{"formula": "C3H6NSb", "sg": "C2/c", "xc": "rVV10", "volume [Å³ per atom]": 12, "experiment": "volume 12.48 Å³/atom (173 K, diffraction)"}
{"formula": "Ni2Ru3Mo", "sg": "Amm2", "case": "+2% strain applied along the [100] axis", "xc": "MACE-MPA-0 (machine-learned potential)", "E(ε) − E(0) [meV per atom]": 6.069, "uniaxial stress (tension positive) [GPa]": 7.234}
{"formula": "CdZn4Hf6Si", "sg": "Cmmm", "xc": "BEEF-vdW", "remark": "doubtful: it includes the strain energy of another functional's geometry", "heat of formation [eV atom⁻¹]": -0.2}
{"formula": "BiNa2CsSe4", "sg": "I-42m", "xc": "vdW-DF-cx", "volume [Å³ per atom]": 34}